Q: What does MACE-MPA-0 (machine-learned potential) give for PbSi5 [C2/m]?
A: The lowest optical phonon frequency at Γ (imaginary shown as negative) is 41.70 cm^-1.

Q: What does WC give for MoAgNi2 [I-4m2] (with the lattice vectors of MoRuNi2)?
A: The computed band-gap energy is 0.00 eV.

Task: estimate the GGA-PBEsol result for TiVN [P4/mmm] (remark: without LO-TO splitting).
Answer: highest phonon wavenumber at q = 0 (without LO–TO splitting) 661 cm^-1

Q: What does r2SCAN+SOC give for Ga5PSb4 [R3m]?
A: The computed band-gap energy is 0.00 eV.

Task: estimate the optB88-vdW result for Sr2Ni2Si5Ge [Amm2].
Answer: density of electronic states g(E) within roughly 0.2 eV on either side of the Fermi level 0.331 states/eV per atom

Task: estimate the DFT-LDA result for SnGe3S4 [Pm] (with the lattice vectors of SnGe3Se4).
Answer: computed band-gap energy 1.15 eV
When Ge0.75Sn0.25S (Pnma) is measured, the band gap is 1.4 eV (nanostructure, diffuse reflectance).

Task: estimate the PBEsol+DMFT result for Rh2AgZn3 [Cmmm].
Answer: largest long-lived d-shell local moment in the paramagnetic state 0.000 μB, max. instantaneous d moment 1.029 μB and quasi-particle mass in units of the bare band mass 1.066

Q: What does r2SCAN+rVV10 give for iron carbodiimide [R-3m] (remark: doubtful: the run may have ended in a false, metastable or unconverged electronic or spin state)?
A: The density of electronic states g(E) within roughly 0.4 eV on either side of the Fermi level is 0.401 states/eV per atom.